Simulation summary

| Crystal | Symmetry | System | Functional | Remark | Result | lab value |
|---|---|---|---|---|---|---|
| NbO6Sr2Zr | No. 123 | - | DFT-PBEsol | - | lattice constant a 4.074 Å; lattice constant c 8.164 Å; density 5.581 g/cm³; mean distance to the nearest neighbour 2.193 Å | - |
| Ag2As3CsIn2 | No. 115 | (001) in-plane biaxial strain of +0.75% | DFT-PBEsol | - | volume 26.3 Å³ per atom | - |
| In7N8Sc | No. 12 | - | PET-OMat-S (machine-learned potential) | - | volume 12.9 Å³ per atom | - |
| MgSSeZn | No. 156 | - | DFT-PBEsol | - | volume 22.4 Å³ per atom | - |
| HfW2O6 | C2 | on the lattice of HfTi2O6 | DFT-PBE | - | density of states within about 0.2 eV of the Fermi level 0.458 states/eV per atom | - |
| TiSnS4 | - | sheet, on the lattice of ZrSnS4 | DFT-r2SCAN | - | ionization potential 6.93 eV | - |
| B3 BeS | - | - | DFT-PBE | - | density 2.354 g/cm³; mean distance to the nearest neighbour 2.111 Å; lattice constant a 4.876 Å; mean distance from the S site to its 4 nearest neighbours 2.111 Å | density 2.36 g/cm³ (ZnS type), a = 4.87 Å (ZnS type) |
| Ag2Sc2TeSe3 | Fmm2 | - | MACE-MPA-0 (machine-learned potential) | - | volume 30.1 Å³ per atom | - |
| AlInP2Ti4 | No. 187 | - | DFT-PBE | - | volume 17.6 Å³ per atom | - |
| KS2Ti | No. 166 | (11-20) in-plane biaxial strain of +3% | DFT-PBE | - | density of states within about 0.2 eV of the Fermi level 0.444 states/eV per atom; mean Fermi velocity 1.787 10⁵ m/s; spin polarisation near the Fermi level 71.85 %; largest spin moment on one atom 0.797 μB; energy relative to the unstrained cell 12.71 meV/atom; mean in-plane stress, positive in tension 3.192 GPa | - |
| AlGaInSb3 | No. 8 | relaxed from Cm polymorph 1 | DFT-PBEsol | - | lattice constant a 7.669 Å; lattice constant b 13.29 Å; lattice constant c 7.673 Å; density 5.191 g/cm³; mean distance to the nearest neighbour 2.680 Å; β of the conventional cell 109.3 ° | - |
| Ba2ZrSnO6 | P4/mmm | - | SevenNet-0 (machine-learned potential) | - | elastic constant C44 80.86 GPa; Poisson's ratio (Hill average) 0.255; longitudinal speed of sound in a polycrystal 6.356 km/s; transverse speed of sound in a polycrystal 3.647 km/s; elastic Debye temperature 488.5 K | - |
| O2Si | No. 180 | - | HSE06@PBE | - | theoretical band gap 7.45 eV | O2Si (amorphous, fused silica): band gap 9.0 eV (298 K) |
| O6Sr2TiZr | No. 99 | - | DFT (LDA) | - | density 5.340 g/cm³; mean distance to the nearest neighbour 2.062 Å; lattice constant a 5.592 Å; lattice constant c 4.080 Å; mean distance from the Zr site to its 6 nearest neighbours 2.047 Å | - |
| rutile GeO2 | - | at a pressure of 7.5 GPa | rigid-ion Morse (force field) | - | volume 9.2 Å³ per atom | GeO2 (P42/mnm) at ambient pressure: volume 9.23 Å³/atom (diffraction) |
| Li12Au4SO11 | Amm2 | - | PET-MAD-S 1.6 (machine-learned potential) | - | volume 11.2 Å³ per atom | - |
| VNbSe4 | P-6m2 | +0.8% biaxial strain in the (0001) plane | vdW-DF-cx | - | density of states within about 0.2 eV of the Fermi level 0.596 states/eV per atom; spin polarisation near the Fermi level -11.23 %; largest spin moment on one atom 0.895 μB | - |
| MnFePtNi | P4mm | -1.5% biaxial strain in the (100) plane | DFT (LDA) | - | net moment 0.00 μB per atom | - |
| GeHfO4 | No. 115 | at a pressure of 3 GPa | revTPSS | - | volume 10.3 Å³ per atom | GeHfO4 (I41/a) at ambient pressure: volume 10.34 Å³/atom (diffraction) |
| O8TiZr3 | No. 121 | (001) in-plane biaxial strain of +2% | DFT-HSE06 | - | theoretical band gap 4.88 eV | - |
| Ga2S2Se | No. 44 | (100) in-plane biaxial strain of +1.2% | PET-MAD-S 1.6 (machine-learned potential) | - | volume 23.4 Å³ per atom | - |
| B3GaN2Sb2 | No. 25 | - | rVV10 | - | density 4.843 g/cm³; mean distance to the nearest neighbour 1.711 Å; lattice constant a 3.442 Å; lattice constant b 6.282 Å; lattice constant c 5.925 Å; mean distance from the Sb site to its first shell of neighbours 2.214 Å | - |
| Cu2MgO4Si | No. 164 | at a pressure of 4 GPa | DFT-PBE | - | lattice constant a 2.917 Å; lattice constant c 11.61 Å; density 4.727 g/cm³; mean distance to the nearest neighbour 1.847 Å; shortest distance from Mg to its first shell of neighbours 2.018 Å; longest distance from Mg to its first shell of neighbours 2.018 Å | - |
| B2 NiTi | Pm-3m | - | DFT-PBE | - | energy of formation -0.35 eV per atom | formation enthalpy -67.7 kJ/mol (B2, 298.15 K, calorimetry) |
| InSr3 | No. 225 | - | DFT-PBE | - | density of states within about 0.2 eV of the Fermi level 0.764 states/eV per atom; mean Fermi velocity 3.750 10⁵ m/s | - |
| rock-salt CaS | Fm-3m | - | revPBE+D3(BJ) | - | volume 22.3 Å³ per atom | volume 23.03 Å³/atom (diffraction) |
| C2HfNb | No. 123 | - | PET-OMat-S (machine-learned potential) | - | lowest optical phonon at the zone centre (negative if imaginary) 185.2 cm⁻¹ | - |
| C2HfW | No. 156 | - | DFT-PBE | - | density 11.36 g/cm³; mean distance to the nearest neighbour 2.105 Å; lattice constant a 3.552 Å; lattice constant c 15.51 Å; mean distance from the W site to its 4 nearest neighbours 2.071 Å | - |
| NTa | No. 187 | in the unit cell of VN | PET-OMat-S (machine-learned potential) | - | elastic constant C44 472.2 GPa | - |
| VWO5 | Amm2 | - | LAK | - | net moment 0.13 μB per atom | - |
| Cu2Na2SeTe | No. 99 | - | PET-OMAD-S (machine-learned potential) | without LO-TO splitting | top optical phonon 181 cm⁻¹ | - |
| Mg5AgAuZn5 | Pm | -1.5% biaxial strain in the (010) plane | DFT-PBEsol | - | lattice constant a 5.081 Å; lattice constant b 3.061 Å; lattice constant c 13.49 Å; density 5.965 g/cm³; mean distance to the nearest neighbour 2.745 Å; shortest distance from Zn to its first shell of neighbours 2.658 Å | - |